{"compound": "MoSi2-type AlAu2", "system": "+3% biaxial strain in the (110) plane", "method": "r2SCAN", "density of states within about 0.2 eV of the Fermi level [states/eV per atom]": 0.212, "mean Fermi velocity [10⁵ m/s]": 12.57, "mean in-plane stress, positive in tension [GPa]": 3.493}
{"compound": "zirconium titanium copper selenide Zr3Ti3CuSe2", "space_group": "P-62m, No. 189", "method": "rev-vdW-DF2", "formation energy [eV per atom]": -0.71}
{"compound": "intermetallic CuNi2Sn", "space_group": "P4/mmm, No. 123", "method": "PBEsol", "density of states within about 0.4 eV of the Fermi level [states/eV per atom]": 0.514, "highest zone-centre vibration of the computed cell [cm⁻¹]": 261.5}
{"compound": "intermetallic Cr2Ru5Ir", "space_group": "I4/mmm, No. 139", "method": "PET-OMat-S (machine-learned potential)", "remark": "not the ground state", "volume [Å³ per atom]": 13.4}
{"compound": "GeIr3Pd3Si2", "space_group": "P-6, No. 174", "method": "PBEsol", "formation energy [eV per atom]": -0.48}
{"compound": "thallium cadmium rhodium iodide TlCdRhI6", "space_group": "P312, No. 149", "method": "PBEsol", "formation energy [eV per atom]": -0.60}
{"compound": "YPd2Sn", "space_group": "Fm-3m", "system": "at 10 GPa", "method": "SOGGA", "volume [Å³ per atom]": 17.4, "measured": "YPd2Sn (Fm-3m) at ambient pressure: volume = 18.81 Å³/atom (diffraction)"}
{"compound": "CaBiAlO4", "space_group": "C2/m", "method": "PBEsol", "calculated band gap [eV]": 3.39}
{"compound": "Ca4F4SeTe", "space_group": "Cmmm, No. 65", "method": "PET-OMAD-S (machine-learned potential)", "lowest optical phonon at the zone centre (negative if imaginary) [cm⁻¹]": 51.27}
{"compound": "GeMgS2Se2Zn", "space_group": "C2, No. 5", "method": "r2SCAN", "transverse speed of sound in a polycrystal [km/s]": 2.437, "elastic Debye temperature [K]": 281.9}
{"compound": "ZrTaIr6", "space_group": "P4/mmm", "method": "PET-MAD-S 1.6 (machine-learned potential)", "lowest optical phonon at the zone centre (negative if imaginary) [cm⁻¹]": 114.7}
{"compound": "intermetallic W3Ru", "space_group": "Fm-3m, No. 225", "method": "PBEsol", "density of states within about 0.2 eV of the Fermi level [states/eV per atom]": 1.055, "mean Fermi velocity [10⁵ m/s]": 4.054, "shear modulus (Hill average) [GPa]": 110.8, "Young's modulus (Hill average) [GPa]": 298.1, "elastic constant C11 [GPa]": 424.0, "elastic constant C12 [GPa]": 270.7}